Compound; Symmetry; System; Theory; Remark; Atomic volume [A^3/atom]; experiment
Pd; -; (110) plane strained biaxially by +0.8%; GFN1-xTB (tight binding); -; 16; unstrained Pd (Fm-3m): volume = 14.71 Å³/atom (diffraction)
stannite Cu2HgGeS4; -; -; PBEsol+D3(BJ); -; 19; volume = 19.84 Å³/atom (diffraction)
tetragonal Ni8Sn; No. 139; -; r2SCAN; -; 11; -
trigonal ordered Ba0.5Sr0.5AlGaO4; No. 147; -; rMS-RPBEl; -; 15; -
rhombohedral ordered In0.4Ga0.6P0.8Sb0.2; No. 160; (0001) plane strained biaxially by -1.6%; PBE0; -; 24; -
hexagonal Hf2In; No. 194; -; HSE06; -; 22; -
monoclinic WP2; No. 12; -; PET-MAD-S 1.6 (machine-learned potential); -; 15; volume = 14.60 Å³/atom (diffraction)
trigonal MgCrTeO6; No. 149; -; r2SCAN; -; 11; -
tetragonal ordered Mg0.5Cd0.5SiP2; No. 82; -; LDA; -; 20; -
Au2HgSiSSe3; Cm; -; WC; doubtful: it relaxed to a cell whose proportions differ from the given one's by over 8%; 23; -
hexagonal Ti3IrAgIn3; No. 174; -; PBEsol; -; 18; -
rhombohedral ordered Hg0.8Zn0.2S0.8Se0.2; No. 160; -; Stillinger-Weber (force field); -; 25; -
cubic ZnZr3O; No. 221; -; r2SCAN; -; 17; -
tetragonal Ca4Zn; No. 139; -; PBEsol; -; 33; -
tetragonal Ta4NiCo; No. 97; [001] axis strained uniaxially by +0.5%; BEEF-vdW; -; 16; -
rhombohedral K3AuC4N4; No. 161; -; r2SCAN; -; 20; -